Calculated properties

| crystal | symmetry | case | method | remark | average volume per atom [A^3/atom] | measured |
|---|---|---|---|---|---|---|
| 6H-silicon carbide | P6₃mc | - | PBE+D3(BJ) | - | 10.3 | volume = 10.36 Å³/atom (6-layer polytype, diffraction) |
| BaPbTi₂O₆ | P4/mmm | - | PET-MAD-S 1.6 (machine-learned potential) | - | 12.4 | - |
| ScNi2 | Fd-3m | - | PET-OMAD-S (machine-learned potential) | - | 13.2 | volume = 13.84 Å³/atom (diffraction) |
| SnSiGe₂ | R3m | ε_biax = -3% in the (0001) plane | PBEsol | - | 23.7 | - |
| TlGaSeTe | Cm | - | rev-vdW-DF2 | - | 28.3 | - |
| β-silicon nitride | P6₃/m | ε_[11̄00] = +1.2%, uniaxial | r2SCAN | - | 10.5 | unstrained Si3N4 (P63/m): volume = 10.42 Å³/atom (diffraction) |
| Zn₃CTe | Pmmm | pressure: 4 GPa | LDA | - | 15.7 | - |
| AgFeMnO₄ | Imma | - | PET-OMat-S (machine-learned potential) | not the ground state | 12.0 | - |